| crystal | symmetry | case | functional | remark | result | experiment |
|---|---|---|---|---|---|---|
| C6H14Cl2N2O2Zn | P-1 | at 3 GPa | PET-OMat-S+D3(BJ) (machine-learned potential) | - | volume 9.0 Å^3/atom | C6H14Cl2N2O2Zn (P-1) at ambient pressure: volume = 11.14 Å³/atom (150 K, diffraction) |
| Ni3PdPt4Ga4 | Cm | - | SevenNet-l3i5 (machine-learned potential) | - | formation energy from the elements -0.42 eV atom⁻¹ | - |
| SnSc2Te4 | I-4m2 | - | vdW-DF-cx | doubtful: the gap is so narrow that the bands may be inverted | hole effective mass (harmonic mean over directions) 0.442 m₀ | - |
| Ru3Ir2Ni2 | R-3m | +1% biaxial strain in the (10-10) plane | r²SCAN | - | near-Fermi-level density of states (DOS, window half-width ≈ 0.2 eV) 1.237 states/eV per atom; total energy per atom referenced to zero strain 4.874 meV/atom; avg. in-plane stress (+ = tension) 5.834 GPa | - |
| Hf5SnSi2 | I4/mcm | - | r²SCAN | - | volumetric mass density 11.44 g cm⁻³; average nearest-neighbor distance 2.728 angstrom; unit cell dimension a 6.999 angstrom; unit cell dimension c 12.65 angstrom; first-shell ⟨d⟩ at the Hf site 2.966 angstrom | - |
| BeZn3Se4 | P-43m | +1.5% uniaxial strain along [001] | MS-B86bl | - | calculated E_g 2.14 eV | - |
| BaOsF6 | R-3m | - | r2SCAN+D3(BJ)-ATM | doubtful | hole effective mass (harmonic mean over directions) 7.865 m₀ | - |
| TaSbO5 | Pmc2_1 | - | GGA-PBEsol | - | elastic-constant Debye temperature T_D 423.6 K | - |
| TiRu6Si5 | Cmmm | - | r²SCAN | - | unit cell dimension a 4.146 angstrom; unit-cell edge length b 12.47 angstrom; unit cell dimension c 5.867 angstrom; volumetric mass density 8.704 g cm⁻³; average nearest-neighbor distance 2.517 angstrom; shortest Ru nearest-neighbour distance 2.501 angstrom | - |
| KHf2PbSe6 | C2/c | - | r²SCAN | - | first-shell ⟨d⟩ at the Se site 2.743 angstrom | - |
| KB2BiO6 | R-3 | - | DD-PBE0 | - | calculated minimum direct band gap 4.988 eV | - |
| Ba4Zr3O10 | I4/mmm | at 4 GPa | rigid-ion Morse (force field) | - | volume 15.3 Å^3/atom | - |
| Pt2Sn3 | P6_3/mmc | - | MACE-MPA-0 (machine-learned potential) | - | volume 22.2 Å^3/atom | volume = 21.08 Å³/atom (diffraction) |
| LiBa4TaNb2O12 | I4/mmm | - | HSE06 | - | calculated E_g 4.09 eV | - |
| CsNaZn3O4 | Cm | - | HSE06 | - | calculated E_g 3.09 eV | - |
| Cd2LaRh | Cmcm | - | PET-MAD-S 1.6 (machine-learned potential) | - | lowest ω_opt(Γ) (< 0 if imaginary) 61.54 1/cm | - |